DFT results

We ran r²SCAN on CuHfF2 (#81) and found that its density is 9.02 g/cc, its E_compound − E_competing phases is 117 meV/atom, its cohesive energy per atom is 5.50 eV/atom and its DOS(EF) is 0.21 per eV per atom.
We ran HSE06 with spin-orbit coupling on K5NaHg3PbSn2 (#12) and found that its computed energy gap is 0.51 eV.
When Ag2TeO2 (#14) is calculated with r2SCAN+rVV10, the atomic volume is 15.9 Å³/atom.
When the VSI (001) surface (#11) is calculated with r2SCAN+rVV10, the surface energy σ is 0.13 J/m2.
When Mn2CoGa (#63) is calculated with r²SCAN, the maximum on-site magnetic moment is 3.45 Bohr magnetons, the μ_0M_s is 1.89 T, the magnitude of the spin polarization at the Fermi level is 2 % and the E(lowest non-FM order) − E(FM) is 116 meV per magnetic atom. When Mn2CoGa (F-43m) is measured, the saturation moment per atom is 0.525 μB (5 K, magnetometry).
When MnPd5As (#123) is calculated with r²SCAN, the atomic volume is 15.6 Å³/atom.
When Fe4GaSb (#156) is calculated with r2SCAN+rVV10, the maximum on-site magnetic moment is 2.88 Bohr magnetons, the μ_0M_s is 1.38 T, the magnitude of the spin polarization at the Fermi level is 61 % and the E(lowest non-FM order) − E(FM) is 12 meV per magnetic atom.
When Fe3CoAl4 (#139) is calculated with r²SCAN, the lowest optical phonon frequency at Γ is 122 cm⁻¹ and the ω_max(Γ) without LO-TO splitting is 413 cm⁻¹.
When Cu2ZrGeO6 (#2) is calculated with r²SCAN, the maximum on-site magnetic moment is 0.59 Bohr magnetons and the μ_0M_s is 0.00 T.
We ran r²SCAN on the CaMnBeAs2 (11-22) surface (#156) and found that its surface energy σ is 0.82 J/m2.
When Be6SiC4 (#160) is calculated with r²SCAN, the density is 2.59 g/cc, the E_compound − E_competing phases is 119 meV/atom and the cohesive energy per atom is 5.44 eV/atom.
We ran r2SCAN+U on BaGe2VO6 (#15) and found that its modulus of rigidity (G) is 49 GPa and its modulus of elasticity in tension is 127 GPa.
When Ca2Si3S (#166) is calculated with r²SCAN, the formation energy from the elements is -1.00 eV/atom.
When TiMoFeRu3GaGe (#129) is calculated with r²SCAN, the compression modulus is 236 GPa.
We ran r2SCAN+rVV10 on Gd2SnO5 (#8) and found that its density is 7.69 g/cc, its E_compound − E_competing phases is 60 meV/atom and its cohesive energy per atom is 6.38 eV/atom.
When MgTcB4 (#65) is calculated with r²SCAN, the formation energy from the elements is -0.25 eV/atom.
When TiCF7 (#14) is calculated with r2SCAN+U+rVV10, the total magnetic moment per atom is 0.00 Bohr magnetons per atom.
We ran r2SCAN+rVV10 on the (310) surface of cubic Na3SbSe4 (I-43m) and found that its surface energy σ is 0.45 J/m2.
We ran r²SCAN on magnesium orthosilicate (Mg2SiO4) (#122) and found that its modulus of rigidity (G) is 40 GPa and its modulus of elasticity in tension is 99 GPa. Measurements on Mg2SiO4 (forsterite, Pnma) find a shear modulus of 81.6 GPa. Measurements on Mg2SiO4 (orthorhombic, Pnma) find a Young's modulus of 201 GPa (293 K, polycrystal average from single-crystal data).
When rock-salt barium oxide (#225) is calculated with HSE, the computed Eg (direct) is 3.32 eV. Experiment gives it a smallest direct gap of 3.98 eV (NaCl type, single crystal, 2 K, direct gap at X point).
When TiCuSi2 (P4/nmm) is calculated with r²SCAN, the density is 5.12 g/cc, the cohesive energy per atom is 4.91 eV/atom and the DOS(EF) is 0.474 per eV per atom.
We ran r²SCAN on Be2AlO2N (#156) and found that its modulus of rigidity (G) is 190 GPa and its modulus of elasticity in tension is 450 GPa.
We ran r²SCAN on the Ba4Bi2Te (100) surface (#122) and found that its IP is 3.56 eV.
We ran r²SCAN on perovskite lutetium nickelate (#62) and found that its total magnetic moment per atom is 0.20 Bohr magnetons per atom.